Calculated properties

Crystal  Space group  Case  lab value  Functional  Result
SrNbNO2  P4mm  +1.5% shear strain between [100] and [001]  unstrained SrNbNO2 (perovskite, I4/mcm): band gap = 1.8 eV (powder, UV-vis diffuse reflectance spectroscopy)  WC  theoretical smallest direct gap 1.848 eV
rhombohedral Cu4Ni2Sn3Sb3  R32  -  -  optB86b-vdW  formation energy -0.11 eV/atom
Cu2ZnGeTe4  I-4  -1.5% biaxial strain in the (001) plane  -  MACE-MPA-0 (machine-learned potential)  energy relative to the unstrained cell 1.983 meV/atom; mean in-plane stress, positive in tension -0.748 GPa
monoclinic WZn  P21/m  -  -  HSE  density of states within about 0.2 eV of the Fermi level 0.252 states/eV per atom